At the r2SCAN+SOC level, rhombohedral Si4GeSn3 [R3m, #160] (+1% (0001) biaxial strain) shows a calculated band gap of 0.00 eV.
At the PET-OMAD-S (machine-learned potential) level, monoclinic ScBS3 [C2/m, #12] shows a bulk elastic modulus of 83 GPa.
At the DFT (PBEsol) level, orthorhombic PdY [Cmcm, #63] shows a total EPC strength λ of 0.266 and an electron mean free path (EMFP) at 300 K of 8.892 nm.
At the HSE06@PBE level, rock-salt CsF (ε = +1.6% along [001], all other strain components zero) shows a calculated band gap of 7.31 eV. Experiment gives unstrained CsF (Fm-3m) a band gap of 9.9 eV.
At the r2SCAN+D3(BJ) level, rhombohedral C2BiSbO6 [R3m, #160] (remark: doubtful) shows a directionally averaged hole effective mass (harmonic mean) of 0.598 m0.
At the hybrid DFT (HSE06) level, cubic TaPbO3 [Pm-3m, #221] shows a density of states N(E) averaged over approximately EF ± 0.2 eV of 0.390 states/eV per atom.
According to DFT (PBEsol), monoclinic Ca2S5O [C2, #5] has a mean atomic volume of 20.6 Å³/atom.
According to DFT (PBEsol), tetragonal CdPd2Ti [P4/mmm, #123] has a ρλ figure of merit for basal-plane transport of 10.17 10⁻¹⁶ Ω m² and a c-axis resistivity–mean free path product of 9.438 10⁻¹⁶ Ω m².